{"formula": "Mn2GaAl", "sg": "Pmmm", "case": "(110) surface, 13.0 Å film", "xc": "WC", "magnetic moment [μB/atom]": 1.28}
{"formula": "Ag2Co2AlGaO6", "sg": "Pmm2", "xc": "DFT (r2SCAN)", "remark": "not the ground state", "magnetic moment [μB/atom]": 0.50}
{"formula": "FeB-type manganese monoboride", "xc": "DFT (PBE)", "magnetic moment [μB/atom]": 0.93, "expt.": "saturation moment per atom 0.92 μB (10 K, vibrating sample magnetometry)"}
{"formula": "potassium manganese telluride (K2MnTe2)", "sg": "Ibam", "xc": "DFT (PBE)", "magnetic moment [μB/atom]": 1.00}
{"formula": "tetragonal Heusler FeRh2Sb", "xc": "DFT (PBE)", "magnetic moment [μB/atom]": 0.84, "expt.": "FeRh2Sb (phase not stated): saturation moment per atom 0.7 μB (77 K, in 7 kOe)"}
{"formula": "L21 MnNi2Al", "case": "(1 1 0) surface plane, 6.1 Å thick", "xc": "DFT (LDA)", "magnetic moment [μB/atom]": 0.99}
{"formula": "AgCrSTe", "sg": "Cm", "xc": "DFT (PBEsol)", "magnetic moment [μB/atom]": 0.75}
{"formula": "cobalt", "sg": "Fm-3m", "case": "(1 1 1) surface plane, 22.1 Å thick", "xc": "DFT (PBE)", "magnetic moment [μB/atom]": 1.64}
{"formula": "CoAg", "sg": "R-3m", "case": "(11-20) surface, 9.5 Å film", "xc": "DFT (r2SCAN)", "magnetic moment [μB/atom]": 0.97}
{"formula": "intermetallic NiFe", "sg": "R-3m", "case": "(10-10) surface plane, 5.1 Å thick", "xc": "DFT (LDA)", "magnetic moment [μB/atom]": 1.76}
{"formula": "vanadium aluminum oxide (VAlO3)", "sg": "R-3", "case": "(0001) surface plane, 4.5 Å thick", "xc": "DFT (r2SCAN)", "magnetic moment [μB/atom]": 0.40}
{"formula": "intermetallic Pt2Ni3", "case": "(100)-oriented film, ~8 Å thick ({211} of the parent cubic lattice), outermost Pt replaced by Mn", "xc": "DFT (PBE)", "magnetic moment [μB/atom]": 1.32}
{"formula": "Pb4FeRuTa2O12", "sg": "I4/mmm", "xc": "AM05", "magnetic moment [μB/atom]": 0.30}
{"formula": "CeZnSbO", "sg": "P4/nmm", "case": "(1 0 0) surface plane, 4.1 Å thick", "xc": "DFT (PBEsol)", "magnetic moment [μB/atom]": 0.27}
{"formula": "manganese vanadium indium boride (Mn3VIn2B4)", "sg": "Cm", "xc": "DFT (PBEsol)", "magnetic moment [μB/atom]": 0.17}
{"formula": "GdScO3", "sg": "Pnma", "xc": "DFT (PBE)", "magnetic moment [μB/atom]": 1.40}
{"formula": "MnRh", "sg": "Pm-3m", "case": "(110) surface, 4.2 Å film", "xc": "DFT (LDA)", "magnetic moment [μB/atom]": 1.87}
{"formula": "intermetallic Mn3Fe4", "sg": "R-3m", "case": "(0001) surface plane, 5.6 Å thick", "xc": "DFT (PBEsol)", "remark": "doubtful", "magnetic moment [μB/atom]": 0.41}
{"formula": "titanium chromium antimonide (TiCrSb2)", "case": "(10-10)-oriented film, approx. thickness 14 Å, Bi instead of the outermost Sb", "xc": "DFT (r2SCAN)", "remark": "doubtful", "magnetic moment [μB/atom]": 0.64}
{"formula": "rhenium silver chloride (ReAg2Cl6)", "sg": "R-3", "case": "freestanding sheet, 1L", "xc": "DFT (r2SCAN)", "magnetic moment [μB/atom]": 0.33}
{"formula": "L10 CoNi", "case": "(1 1 0) surface plane, 8.6 Å thick", "xc": "DFT (r2SCAN)", "magnetic moment [μB/atom]": 1.31}
{"formula": "CoNiCu", "sg": "P3m1", "case": "(11-20) surface, 6.3 Å film", "xc": "DFT (PBE)", "magnetic moment [μB/atom]": 0.80}
{"formula": "cesium cobalt fluoride (Cs3CoF6)", "sg": "Fm-3m", "case": "(1 1 0) surface plane, 10.2 Å thick", "xc": "hybrid DFT (HSE06)", "remark": "not the ground state; doubtful: the run may have ended in a false, metastable or unconverged electronic or spin state", "magnetic moment [μB/atom]": 0.33}
{"formula": "Nb6Fe7", "sg": "R-3m", "xc": "DFT (PBEsol)", "magnetic moment [μB/atom]": 0.55}
{"formula": "CsCl-type HfCo", "case": "(1 1 0) surface plane, 13.2 Å thick", "xc": "DFT (PBE)", "remark": "not the ground state; doubtful", "magnetic moment [μB/atom]": 0.16}
{"formula": "intermetallic RhCoAl2", "sg": "P4/mmm", "case": "(1 1 0) surface plane, 4.2 Å thick", "xc": "DFT (PBE)", "magnetic moment [μB/atom]": 0.19}
{"formula": "intermetallic FeNi2", "sg": "Pmmm", "case": "(1 1 0) surface plane, 6.0 Å thick", "xc": "DFT (PBEsol)", "magnetic moment [μB/atom]": 1.37}
{"formula": "nickel", "case": "(0001)-oriented film, approx. thickness 10 Å, Co instead of the outermost Ni", "xc": "DFT (PBEsol)", "magnetic moment [μB/atom]": 1.09}
{"formula": "titanium chromium oxide (TiCrO4)", "sg": "Cmmm", "case": "(1 0 0) surface plane, 6.4 Å thick", "xc": "DFT (PBEsol)", "magnetic moment [μB/atom]": 0.33}
{"formula": "rubidium potassium chromium fluoride (Rb2KCrF6)", "sg": "Fm-3m", "xc": "DFT (r2SCAN)", "magnetic moment [μB/atom]": 0.30}
{"formula": "intermetallic MnFe3Pt5Ni7", "sg": "P2", "xc": "DFT (PBEsol)", "magnetic moment [μB/atom]": 1.19}
{"formula": "intermetallic CoPd", "sg": "C2/m", "case": "(1 0 0) surface plane, 4.4 Å thick", "xc": "DFT (PBE)", "magnetic moment [μB/atom]": 1.17}